crystal & space group & case & functional & result & measured \\
\hline
monoclinic ordered Ge$_{0.5}$Si$_3$Sn$_{0.5}$C$_3$ & Cm, no. 8 & neutral carbon vacancy (site 4 of 6), 28-atom cell & DFT-r2SCAN & mean density of states in a window of roughly ±0.4 eV centred on E$_F$ 0.104 states/eV per atom & - \\
Hf4RhPd & Cmmm & (100) surface, 6.9 Å film & PET-OMat-S (machine-learned potential) & specific surface energy 1.68 J/m² & - \\
fluorite-type platinum dialuminide & - & - & HSE12 & mean density of states in a window of roughly ±0.4 eV centred on E$_F$ 0.322 states/eV per atom & - \\
α-quartz silicon(IV) oxide (0001) surface & P3$_2$21, no. 154 & 5.5 Å film & DFT-PBEsol & E$_{vac}$ − E$_{VBM}$ 8.25 eV & SiO2 (amorphous): ionisation energy = 9.4 eV \\
monoclinic CoNi$_2$ (001) surface & C2/c, no. 15 & 12.0 Å film & DFT-PBEsol & mean density of states in a window of roughly ±0.2 eV centred on E$_F$ 1.197 states/eV per atom; spin polarisation of the electronic states near the Fermi level -72.00 %; maximum spin magnetic moment on a single atom 1.831 Bohr magnetons & - \\
CsTe & Pbam & - & DFT-HSE06 & unit cell dimension a 6.273 Å; unit-cell edge length b 11.79 Å; c-axis length 5.050 Å & a = 6.128 Å (powder, Rietveld refinement, on the paper's own axes) \\
cubic zinc dioxide (110) surface & Pa$\bar{3}$, no. 205 & 3.4 Å film & mTASK & E$_{vac}$ − E$_{VBM}$ 5.96 eV & - \\
wurtzite aluminium arsenide & P6$_3$mc, no. 186 & - & BLYP & V/N 24.3 Å³/atom & AlAs (F-43m): volume = 22.67 Å³/atom (diffraction) \\
orthorhombic Nb$_2$Al$_3$ & Fdd2, no. 43 & zinc at the aluminum position (10-fold site), 1 in 18 & GAM & ΔE$_{sub}$ 0.37 eV & - \\
Sr2MgIr3Sb4 & P-4m2 & neutral Sb vacancy (site 1 of 3), 30-atom cell & rMS-RPBEl & mean density of states in a window of roughly ±0.4 eV centred on E$_F$ 0.558 states/eV per atom & - \\
cubic dicalcium nitride hydride & Fd$\bar{3}$m, no. 227 & - & DFT-r2SCAN & V/N 16.0 Å³/atom & volume = 16.28 Å³/atom (293 K, diffraction) \\
MgSn3 & I4/mmm & neutral Sn vacancy (site 2 of 2), 32-atom cell & AM05 & mean density of states in a window of roughly ±0.4 eV centred on E$_F$ 0.517 states/eV per atom & - \\